With EAM (force field), we obtain for CuAg<sub>2</sub> (P6<sub>3</sub>/mmc) an average volume per atom of 15.7 A^3/atom. With mBEEF, we obtain for NiFeSi<sub>2</sub> (P4/mmm) an average volume per atom of 10.6 A^3/atom. With r2SCAN, we obtain for BiNa<sub>2</sub>Cs (Pmmn) (under uniaxial strain of -0.5% in the [010] direction) an average volume per atom of 41.2 A^3/atom. Calculations on HgZrSc<sub>4</sub> (P4/mmm) with MACE-MPA-0 (machine-learned potential) yield an average volume per atom of 23.8 A^3/atom. Calculations on RuCa<sub>2</sub>H<sub>6</sub> (Fm-3m) with r2SCAN yield an average volume per atom of 10.3 A^3/atom. Calculations on RbHS (Cmcm) with MS-PBEl yield an average volume per atom of 28.8 A^3/atom. With PET-OMat-S (machine-learned potential), we obtain for HgAg<sub>2</sub>GeTe<sub>4</sub> (I-42m) an average volume per atom of 33.3 A^3/atom. With LAK, we obtain for HfGeSi<sub>2</sub>O<sub>8</sub> (Immm) an average volume per atom of 9.5 A^3/atom. With HSE06, we obtain for Ba5S4Se (C2/m) an average volume per atom of 33.6 A^3/atom. With LDA, we obtain for rock-salt InSe (Fm-3m) (under uniaxial strain of +2% in the [001] direction) an average volume per atom of 24.1 A^3/atom. With rVV10, we obtain for AuSbO<sub>4</sub> (C2/c) an average volume per atom of 17.0 A^3/atom. Calculations on CaMgFe4O6 (C2/m) with r2SCAN yield an average volume per atom of 10.4 A^3/atom. Calculations on Ni<sub>2</sub>PdGe<sub>4</sub> (R-3m) with r2SCAN+rVV10 yield an average volume per atom of 15.0 A^3/atom. Calculations on Y<sub>2</sub>Se<sub>3</sub> (C2/m) (ε<sub>biax</sub> = +3% in the (001) plane) with PET-OMat-S (machine-learned potential) yield an average volume per atom of 30.3 A^3/atom. Calculations on AgLiAu<sub>6</sub> (Cmmm) (under uniaxial strain of +1.5% in the [010] direction) with r2SCAN yield an average volume per atom of 17.0 A^3/atom. In experiments on MoAs2 (C2), the volume is 16.77 Å³/atom (diffraction). With HSE06, we obtain for MoAs2 (P63/mmc) an average volume per atom of 18.6 A^3/atom.